Simulation summary

Task: estimate the GGA-PBEsol result for antifluorite Li2Te (Fm-3m).
Answer: mean atomic volume 22.6 Å^3/atom
As measured, it has a volume of 22.93 Å³/atom (diffraction).

Task: estimate the Stillinger-Weber (force field) result for zinc-blende CdS (biaxial ε$_∥$ = -0.75%, (111) plane).
Answer: mean atomic volume 24.6 Å^3/atom
In the lab, unstrained CdS (F-43m) shows a volume of 24.81 Å³/atom (diffraction).

Task: estimate the GGA-PBE result for NbP (P$\bar{6}$m2).
Answer: density of states within about 0.2 eV of the Fermi energy 0.254 states/eV per atom and average Fermi velocity 3.158 10⁵ m/s

Q: What does r²SCAN give for AgCuIn$_2$ (P3m1) (remark: doubtful)?
A: The average Fermi velocity is 9.822 10⁵ m/s.

Task: estimate the r²SCAN result for AlB2-type YB$_2$.
Answer: mean atomic volume 12.1 Å^3/atom
As measured, YB2 (P6/mmm) has a volume of 12.12 Å³/atom (diffraction).

Q: What does r²SCAN give for 2H delafossite CuGaO$_2$?
A: The calculated band gap is 1.29 eV.
When CuGaO2 (delafossite) is measured, the optical gap is 3.6 eV (direct absorption edge).

Task: estimate the GGA-PBEsol result for CaO.
Answer: elastic tensor component C$_{44}$ 77.24 GPa, Poisson's ratio ν$_H$ in the Hill approximation 0.219, polycrystalline longitudinal sound velocity 8.051 km/s, transverse sound velocity v$_t$ of the polycrystalline aggregate 4.831 km/s and Debye temperature from elastic wave velocities 667.4 K
Experimentally, CaO (Fm-3m) has a C44 of 81 GPa (single crystal, single-crystal ultrasonics), a Poisson's ratio of 0.21 (lime), a longitudinal speed of sound of 8.15 km/s (rock salt, polycrystal), a transverse speed of sound of 4.93 km/s (rock salt, polycrystal) and a Debye temperature of 654 K (lime, polycrystal, 298 K, from elastic constants, 98% dense).

Q: What does GGA-PBEsol give for Al3InP4 (P-43m)?
A: The bulk modulus K is 82 GPa.

Task: estimate the GGA-PBEsol result for In2GaN3 (Immm).
Answer: volumetric mass density 8.163 g/cc, mean NN distance 2.204 Å, unit-cell edge length a 3.179 Å, cell parameter along the b axis 4.552 Å, unit-cell edge length c 9.597 Å and average distance from the In site to its 6 nearest neighbors 2.295 Å

Q: What does PET-OMat-S (machine-learned potential) give for LaMo$_2$B$_2$ (I4/mmm)?
A: The mean atomic volume is 16.0 Å^3/atom.

Q: What does GGA-PBE give for CaPb$_3$ (Pm$\bar{3}$m) (remark: without LO-TO splitting)?
A: The highest phonon wavenumber at q = 0 (without LO–TO splitting) is 143 1/cm.

Task: estimate the optB86b-vdW result for HfWN$_2$ (P$\bar{6}$m2).
Answer: ab-plane ρ × λ 31.78 10⁻¹⁶ Ω m² and out-of-plane (c-axis) ρλ product 165.9 10⁻¹⁶ Ω m²

Task: estimate the r²SCAN result for W$_2$Si$_3$ (I4/mmm) (in the unit cell of W$_2$Al$_3$).
Answer: density of states within about 0.2 eV of the Fermi energy 0.608 states/eV per atom, isotropically averaged Drude plasma energy 4.979 eV, Drude ħω_p (ab-plane component) 4.751 eV, free-carrier plasma energy in the c direction 5.407 eV, directionally averaged resistivity–mean free path product 10.13 10⁻¹⁶ Ω m² and ab-plane ρ × λ 10.48 10⁻¹⁶ Ω m²

Task: estimate the PET-OMAD-S (machine-learned potential) result for LaScO$_3$ (P$\bar{6}$m2).
Answer: mean atomic volume 18.6 Å^3/atom
As measured, LaScO3 (Pnma) has a volume of 13.31 Å³/atom (diffraction).

Task: estimate the GGA-PBEsol result for PbCdSe2 (R-3m).
Answer: bulk modulus K 62 GPa

Task: estimate the PBE+D3(BJ) result for AlBP$_2$ (P$\bar{4}$m2) (at 10 gigapascals).
Answer: average electron effective mass 0.43 m_e